formula & symmetry & case & method & result & observed \\
\hline
TlAgSe & P-62m & - & r2SCAN+rVV10 & volume per atom 23.9 A^3/atom & TlAgSe (Pnma): volume = 25.11 Å³/atom (diffraction) \\
CaPtBe & P63/mmc & no spin & r²SCAN & B$_0$ 81 GPa & - \\
TaNbO4I2 & Pm & - & HSE & calculated E$_g$ (direct) 1.71 eV & - \\
BeAl$_2$GeO$_6$ & P2$_1$ & - & r²SCAN & heat of formation -2.79 eV atom⁻¹ & - \\
UBO$_4$ & I4$_1$/amd & - & r2SCAN+U & B$_0$ 230 GPa & - \\
PbHfCl$_6$ & P-31c & - & r2SCAN+rVV10 & volume per atom 27.2 A^3/atom & - \\
Rb$_4$Sc$_5$S$_{10}$ & C2/m & - & r²SCAN & relative contribution of sulfur p orbitals to the density of states at the Fermi energy 93 % & - \\
Tl$_2$Fe$_2$Cr$_2$O$_{11}$ & R3m & - & r2SCAN+U & heat of formation -1.37 eV atom⁻¹ & - \\
Cs$_2$FeF$_6$ & I4/mmm & - & r²SCAN & volume per atom 19.9 A^3/atom & - \\
CeMgF6 & Fm-3m & - & GGA-PBE & density 3.14 g/cm³; signed distance to the hull of all other phases (positive above) -17 meV/atom; cohesive energy (E$_{coh}$) 5.25 eV atom⁻¹ & - \\
fcc cobalt metal & - & - & GGA-PBE & heat of formation 0.02 eV atom⁻¹ & formation enthalpy = 0.11 kcal/mol, or 0.00477 eV/atom (face-centered cubic, 298 K, relative to hexagonal Co) \\
half-Heusler VNiSb & - & - & r²SCAN & heat of formation -0.22 eV atom⁻¹ & - \\
CsInF$_4$ & P4/mmm & - & GGA-PBE & heat of formation -2.64 eV atom⁻¹ & - \\
UCoGa$_5$ & P4/mmm & non-spin-polarized & r²SCAN & density 9.16 g/cm³; cohesive energy (E$_{coh}$) 3.79 eV atom⁻¹; density of states at the Fermi level 0.386 per eV per atom & UCoGa5 (HoGa5Co type, P4/mmm): density = 8.88 g/cm³ (single crystal, X-ray density, X-ray diffraction) \\
La2O3-type diuranium trinitride & - & - & r²SCAN & density 12.54 g/cm³; cohesive energy (E$_{coh}$) 6.70 eV atom⁻¹; density of states at the Fermi level 0.35 per eV per atom & density = 12.24 g/cm³ (β, hexagonal, theoretical (full) density) \\
LiMgVF$_7$ & P1 & element: Li & r2SCAN+U & energy above hull after full Li removal 62 meV/atom & - \\
Cs2AgMnS4 & I-4 & - & GGA-PBE & density 3.80 g/cm³; signed distance to the hull of all other phases (positive above) 64 meV/atom; cohesive energy (E$_{coh}$) 3.23 eV atom⁻¹ & - \\
Ni$_3$Sb & Pmmn & - & r²SCAN & density 9.87 g/cm³; signed distance to the hull of all other phases (positive above) 27 meV/atom; cohesive energy (E$_{coh}$) 4.23 eV atom⁻¹; density of states at the Fermi level 0.70 per eV per atom & - \\
NbVP$_2$S$_6$ & C2 & - & r2SCAN+rVV10 & heat of formation -0.69 eV atom⁻¹ & - \\
Na$_2$PdSe$_2$ & Immm & - & r²SCAN & heat of formation -0.94 eV atom⁻¹ & - \\
Cs$_{12}$Ag$_6$F$_{19}$ & P-1 & - & r²SCAN & heat of formation -2.29 eV atom⁻¹ & - \\
F6 Th1 Tl2 & P-62m, hexagonal & - & HSE & calculated E$_g$ (direct) 4.78 eV & - \\
Al$_3$RhO$_6$ & R-3 & - & HSE & calculated E$_g$ (direct) 3.85 eV & - \\
thorium(IV) selenide (ThSe$_2$) & Pnma & - & r2SCAN+rVV10 & shear modulus μ 33 GPa; Young's modulus 87 GPa & - \\
Sr$_2$Sb$_2$O$_2$Se$_3$ & C2/c & non-spin-polarized & r²SCAN & heat of formation -1.68 eV atom⁻¹ & - \\
Ba$_2$HfO$_4$ & I4/mmm & - & an optimally tuned hybrid with spin-orbit coupling & calculated bandgap 5.53 eV & - \\
BiCuS$_2$ & R-3m & - & r2SCAN+rVV10 & volume per atom 19.6 A^3/atom & BiCuS2 (Pnma): volume = 21.85 Å³/atom (diffraction) \\
CoHfF$_6$ & R-3 & - & r2SCAN+U & density 4.92 g/cm³; signed distance to the hull of all other phases (positive above) 15 meV/atom & - \\
ordered CsI$_{0.2}$Br$_{0.8}$ & C2/m & start: r²SCAN & G₀W₀@r2SCAN & minimum direct gap from r²SCAN-based G₀W₀ 6.91 eV; E$_g$,dir − E$_g$ (G0W0 on r2SCAN) 0.00 eV & - \\
Ba$_2$H$_3$PO$_4$(HPO$_3$)$_2$ & P1 & - & HSE & calculated E$_g$ (direct) 7.48 eV & - \\
LiCo$_5$ & C2/m & - & GGA-PBE & volume per atom 11.0 A^3/atom & - \\
AgPb$_3$O$_6$ & C2/m & - & r²SCAN & heat of formation -0.74 eV atom⁻¹ & - \\